1. tetragonal beta-Bi₂O₃, uniaxial strain ε = +1% along [110]: DFT-PBEsol calculated smallest direct gap 1.391 eV [experiment: unstrained Bi2O3 (β, tetragonal, P-421c): band gap = 2.58 eV]
2. tetragonal Nb₅Se₄ [I4/m]: DFT-r2SCAN elastic constant C33 204.6 GPa, elastic constant C44 74.18 GPa, Poisson's ratio (Hill average) 0.303, longitudinal speed of sound in a polycrystal 5.053 km/s, transverse speed of sound in a polycrystal 2.685 km/s, elastic Debye temperature 335.0 K [experiment: Debye temperature = 298 K (polycrystal, calorimetric, low-temperature heat capacity)]
3. tetragonal HfNi₂Si₂ [I4/mmm], uniaxial strain ε = +0.75% along [100]: vdW-DF2 density of states within about 0.2 eV of the Fermi level 0.530 states/eV per atom, energy relative to the unstrained cell 0.313 meV/atom, uniaxial stress, positive in tension 1.053 GPa
4. hexagonal YSi₂ [P6/mmm], uniaxial strain ε = -2% along [0001]: mBEEF density of states within about 0.2 eV of the Fermi level 0.547 states/eV per atom, mean Fermi velocity 7.370 10⁵ m/s, energy relative to the unstrained cell 2.342 meV/atom, uniaxial stress, positive in tension -2.134 GPa
5. VSi [P213]: MS2 density of states within about 0.2 eV of the Fermi level 0.452 states/eV per atom
6. monoclinic In₄AlPAs₄ [Cm]: DFT-PBEsol volume 26 Å³/atom
7. CrCo6Sn [P4/mmm]: MS1 (remark: doubtful) volume 13 Å³/atom
8. TiMnPd6 [P4/mmm]: DFT-r2SCAN formation energy -0.5 eV/atom
9. cubic BaBi₂ [Fd-3m]: DFT-PBEsol formation energy -0.6 eV/atom
10. NbVO5 [P4/nmm], +1% uniaxial strain along [001]: DFT-HSE06 calculated smallest direct gap 3.059 eV
11. orthorhombic In₂GaScN₄ [Amm2]: DFT-HSE06 calculated smallest direct gap 1.807 eV
12. rhombohedral Hg₈SeTe₇ [R3m]: MACE-MPA-0 (machine-learned potential) bulk modulus 38 GPa
13. trigonal ZrNbInC [P-3m1]: MACE-MPA-0 (machine-learned potential) (remark: without LO-TO splitting) highest zone-center phonon 508 cm-1
14. trigonal Ti₃NbAl₂N₂ [P3m1]: RPA@r²SCAN formation energy -1.1 eV/atom
15. hexagonal diamond Si [P6₃/mmc], ε_biax = -3.6% in the (11-20) plane, all other strains zero: DFT (LDA) energy relative to the unstrained cell 40.87 meV/atom, mean in-plane stress, positive in tension -9.883 GPa
16. orthorhombic Co₇Ni₅ [Pmm2]: DFT-HSE06 (remark: doubtful: the cell isn't fully relaxed) density of states within about 0.4 eV of the Fermi level 0.345 states/eV per atom, spin polarisation near the Fermi level -33.83 %, largest spin moment on one atom 2.240 μB
17. cubic HfFe₄Ag [F-43m]: PET-OMat-S (machine-learned potential) bulk modulus 112 GPa
18. trigonal Co₂AuCu₂In [P3m1], at p = 8 GPa: DFT-PBEsol density of states within about 0.2 eV of the Fermi level 1.006 states/eV per atom, spin polarisation near the Fermi level -58.16 %, largest spin moment on one atom 1.060 μB
19. monoclinic FeMnO₃ [P2₁/m]: MGGAC magnetic moment 1.4 μB/atom
20. triclinic MnNi₄Au [P-1]: HSE03 (remark: not the ground state) magnetic moment 0.4 μB/atom
21. rhombohedral CrB₃ [R-3m]: SCAN+rVV10 formation energy -0.2 eV/atom
22. cubic MnAl [Pm-3m], uniaxial strain ε = -0.75% along [111]: CHGNet 0.3.0 (machine-learned potential) volume 13 Å³/atom
23. monoclinic Cu₂HgSiSeTe₃ [Cm]: DFT-PBEsol volume 26 Å³/atom
24. tetragonal La₅Cu₄Al [P4/mmm]: DFT-r2SCAN density 6.501 g/cm³, mean distance to the nearest neighbour 3.169 Å, lattice constant a 3.663 Å, lattice constant c 18.58 Å, mean distance from the La site to its first shell of neighbours 3.282 Å